According to PBEsol, CdHgZn2Te4 (P-4m2) (remark: without LO-TO splitting) has a highest-frequency Γ mode without LO–TO splitting of 185 cm^-1.

According to PBEsol, Nb2WMo2 (I4/mmm) has a bulk modulus of 248 GPa.

According to EAM (force field), FeAu3 (I4/mmm) has a bulk modulus of 181 GPa.

According to SCAN+rVV10, ZrSnS3Te (P3m1) has a cell volume per atom of 25.3 A^3/atom.

At the r2SCAN level, AgCd2AlTe4 (I-42m) shows a static dielectric constant κ of 10.3.

According to PET-OMat-S (machine-learned potential), VNb5N6 (P-62m) has a cell volume per atom of 10.6 A^3/atom.

According to vdW-DF2, Pt2IrZn (Cmmm) has an enthalpy of formation of -0.20 eV/atom.

At the PBEsol level, ZnHfN2 (I-42d) shows a cell volume per atom of 13.3 A^3/atom.

According to r2SCAN, Be2Zn3S4Te (R3m) has an enthalpy of formation of -0.89 eV/atom.

At the r2SCAN level, HfRhPtMg (I-4m2) shows a room-temperature resistivity of 9.8 μΩ cm.

According to AM05, Al2TaNbO8 (Immm) has a harmonic average of the effective mass of holes over crystal directions of 1.651 m₀.

According to SOGGA11, Na2PdO3 (C2/m) (remark: doubtful) has a harmonic average of the effective mass of holes over crystal directions of 2.263 m₀.

At the HSE06 level, potassium metagallate (KGaO2) (Pna21) shows an enthalpy of formation of -1.90 eV/atom.

According to HSE06, titanium(II) selenide (TiSe) (Pnma) has a cell volume per atom of 17.2 A^3/atom. When it is measured, the volume is 17.56 Å³/atom (diffraction).

According to PBEsol+DMFT, Ni2Ag3 (R-3m) has a largest persistent d-electron local moment in the paramagnet of 0.462 μ_B, a largest instantaneous d-electron local moment of 1.017 μ_B and a m*/m_band of 3.004.

According to LDA, In4Al2N3Sb3 (P3m1) (remark: doubtful: it includes the strain energy of another functional's geometry) has an enthalpy of formation of -0.03 eV/atom.

At the r2SCAN level, CdHgZn4S6 (P3m1) shows a theoretical minimum direct band gap of 1.188 eV.

According to HSE06, Ba2N2Te (C2/m) has an enthalpy of formation of -0.98 eV/atom.

According to HSE06, TlAuI2 (C2/m) (-1% uniaxial strain along [001]) has a theoretical bandgap of 2.30 eV.

At the r2SCAN level, IrIn6 (P4/mmm) (+1.5% biaxial strain in the (110) plane) shows a cell volume per atom of 24.3 A^3/atom.

According to evGW0@r²SCAN, MgGa2SnN4 (I-42m) has a theoretical minimum direct band gap of 2.573 eV.

At the r²SCAN+D3(BJ) level, HfPt2S2Se4 (P3m1) shows a lowest zone-center optical phonon frequency (negative if imaginary) of 21.29 cm^-1.

According to PBEsol+D3(BJ), lithia (Li2O) (P42/mnm) (-0.75% uniaxial strain along [100]) has a cell volume per atom of 9.0 A^3/atom. Experimentally, unstrained Li2O (Fm-3m) has a volume of 8.23 Å³/atom (diffraction).

According to PBEsol, Nb4V3Mo2 (P-3m1) has a lowest zone-center optical phonon frequency (negative if imaginary) of 110.9 cm^-1.

According to PET-MAD-S 1.6 (machine-learned potential), KAuBr2 (P63/mmc) (on the lattice of KAuCl2) (remark: without LO-TO splitting) has a highest-frequency Γ mode without LO–TO splitting of 278 cm^-1.

According to HSE06, Al4CO4 (Cmc21) (+1.5% uniaxial strain along [001]) (remark: without LO-TO splitting) has a highest-frequency Γ mode without LO–TO splitting of 915 cm^-1.

According to DSH, magnesium sulphide (MgS) (P42/mnm) has a theoretical bandgap of 5.48 eV.

At the PBEsol level, ordered Na0.5Li0.5InSe2 (I-4) shows a cell volume per atom of 28.2 A^3/atom.

According to HSE06, MgSn (P-6m2) (on the lattice of InSn) has a density of states within about 0.2 eV of the Fermi energy of 0.412 states/eV per atom.

At the MACE-MPA-0 (machine-learned potential) level, Ni2Al (Cmc21) shows a cell volume per atom of 12.0 A^3/atom.

According to HSE06, KNa2LaI6 (R3) has a theoretical bandgap of 4.58 eV.

According to optB88-vdW, rock-salt calcium monoselenide (+1.5% uniaxial strain along [111], other dimensions held) has an E_strain of 1.637 meV per atom and a uniaxial normal stress (compression negative) of 1.302 GPa.